DFT results

* Ca2 O3 Zn1 (P-3m1, No. 164): PBEsol+D3(BJ) computed min. direct gap 3.590 eV
* C10H10Au2Cl2N2O2 (P-1, No. 2): r2SCAN+D3(BJ) computed min. direct gap 2.261 eV
* MgLiP (P4/nmm): HSE06 hybrid DFT computed min. direct gap 1.745 eV, Hill shear modulus 49.75 GPa, VRH Young's modulus 117.9 GPa, elastic tensor component C11 155.6 GPa, elastic tensor component C12 7.55 GPa, elastic tensor component C13 28.70 GPa
* C8H18N2Te4 (C2/m), +1.5% biaxial strain in the (100) plane: HSE06+D3(BJ) computed min. direct gap 1.767 eV, harmonic mean of the directional hole effective masses 1.046 m₀
* CdZn3Se4 (I-42m): HSE06 hybrid DFT computed min. direct gap 2.065 eV; vs measured: CdZn3Se4 (alloy, F-43m): band gap = 2.46 eV (film, 15 K, photoluminescence)
* Al2 Ge2 Se1 Te1 (P2/m, No. 10): SG4 computed min. direct gap 0.821 eV
* C19Cr2Fe3O19Sb2 (P-1), -2% uniaxial strain along [010]: HSE06 hybrid DFT computed min. direct gap 2.811 eV
* α-N (Pa-3), started as P213: HSE06+D3 computed min. direct gap 9.608 eV, ΔE (vs. R-3c phase) -1.53 meV atom⁻¹; vs measured: N2 (Pa-3): optical gap = 8.5 eV (film, 6 K, VUV absorption)
* BiAsSb2S3Te3 (Pm), on the lattice of ScBiSb2S3Te3: HSE06+D3(BJ) computed min. direct gap 0.276 eV, median ħω of optical transitions 2.503 eV
* C5FeO5 (C2/c), +1% biaxial strain in the (001) plane: GW (G0W0@r2SCAN) computed min. direct gap 6.414 eV
* As3 B5 P1 Sb1 (R3m, No. 160), biaxially strained by +1% in the (10-10) plane: GFN1-xTB (tight binding) computed min. direct gap 1.717 eV
* Al1 Cd1 S1 Sb1 (R3m, No. 160): HSEsol computed min. direct gap 0.893 eV